We ran r²SCAN on Ba4AgGaO6 (space group Cmcm) (at 20 GPa) and found that its mean atomic volume is 15 A^3/atom.

When AsAt3 (space group R-3) is calculated with HSE06+D3(BJ), the mean atomic volume is 37 A^3/atom.

When Au6In5Bi (space group R32) (+1.5% uniaxial strain along [1-100]) is calculated with PBEsol, the mean atomic volume is 22 A^3/atom.

We ran PET-MAD-S 1.6 (machine-learned potential) on ordered Mg0.25Zn0.75S (space group R3m) and found that its mean atomic volume is 20 A^3/atom.

When Cu2ZnSiSe4 (space group Pmn21) (-1% biaxial strain in the (010) plane) is calculated with SevenNet-0 (machine-learned potential), the mean atomic volume is 22 A^3/atom.

When CoAuSn (space group I4/mmm) (at 6 GPa) is calculated with PET-MAD-S 1.6 (machine-learned potential), the mean atomic volume is 16 A^3/atom.

When NbNiCo2 (space group P4/mmm) is calculated with PET-OMat-S (machine-learned potential), the mean atomic volume is 12 A^3/atom.

We ran MS1 on Sc2CuInO5 (space group P3m1) (at 9 GPa) and found that its mean atomic volume is 11 A^3/atom.

We ran SCAN+rVV10 on VGe2 (space group I4/mmm) and found that its mean atomic volume is 14 A^3/atom.

When LaRhZn (space group P-62m) is calculated with SevenNet-0 (machine-learned potential), the mean atomic volume is 21 A^3/atom.

We ran optB88-vdW on Sc4Au3Zn (space group P4/mmm) and found that its mean atomic volume is 19 A^3/atom.

When SrCd3Au4 (space group P3m1) is calculated with PET-OMAD-S (machine-learned potential), the mean atomic volume is 22 A^3/atom.

We ran PBEsol on HfPd3 (space group Pm-3m) and found that its mean atomic volume is 15 A^3/atom. Experimentally, HfPd3 (P63/mmc) has a volume of 15.57 Å³/atom (diffraction).

We ran r²SCAN on YSc2Al2N5 (space group C2/m) (-1% biaxial strain in the (001) plane) and found that its mean atomic volume is 11 A^3/atom.

When MnB (space group Cmcm) (+2% biaxial strain in the (001) plane) is calculated with PET-OMat-S (machine-learned potential), the mean atomic volume is 9 A^3/atom. Experiment gives unstrained MnB (Pnma) a volume of 8.58 Å³/atom (diffraction).

When KLaNb2O6 (space group C2/m) is calculated with SevenNet-l3i5+D3(BJ) (machine-learned potential), the mean atomic volume is 18 A^3/atom.